Simulation summary

At the rev-vdW-DF2 level, TaTiS4 [Pmc21] shows a total magnetic moment per atom of 0.00 μB/atom.
According to PBEsol, TaThN3 [Pmn21] has a total magnetic moment per atom of 0.00 μB/atom.
At the r2SCAN level, Sr2IrO4 [I41/acd] shows a calculated band gap E_g of 0.00 eV. In the lab, it shows an optical gap of 0.3 eV (298 K, approximate value, optical conductivity).
At the PBEsol level, MgGaAlSi10O24 [P1] shows a ρ_calc of 1.70 g cm⁻³ and an energy above the convex hull of competing phases of 73 meV per atom.
At the PBEsol level, a (1 1 2) slab of RhPd2Te2Se [Pnma] (remark: perhaps lowered by a distortion) shows a surface energy of 0.55 J m-2.
At the r2SCAN level, SiO2 [Ia-3d] shows a total magnetic moment per atom of 0.00 μB/atom.
According to r2SCAN+U, Ti5PtO12 [Pnc2] has a shear modulus of 98 GPa and an elastic modulus (E) of 258 GPa.
At the HSE06 level, Mn2Sr2O4Se [Pnma] shows a largest atom-resolved magnetic moment of 3.20 μ_B, a μ_0M_s of 0.00 T and a ferromagnetic stabilization energy relative to the lowest competing magnetic order of -80 meV per magnetic atom.
At the HSE06 level, indium(II) telluride (InTe) [P63/mmc] shows a calculated band gap E_g of 1.13 eV. Measurements on InTe (P63/mmc) find a band gap of 1.8 eV (film, 2 layers, scanning tunnelling spectroscopy).
According to r2SCAN, the (231) surface of Ni4Rh [I4/m] has a surface energy of 2.34 J m-2.
At the r2SCAN+U level, chromium orthoborate (CrBO3) [R-3c] shows a formation energy per atom of -2.55 eV/atom.
According to the study of doping limits (r2SCAN+rVV10, against HSE06's band edges), Bi2Sr4O [I4mm] has a p-type pinning level E_pin − E_VBM of -0.55 eV and an n-type doping limit below the conduction band minimum of -0.59 eV.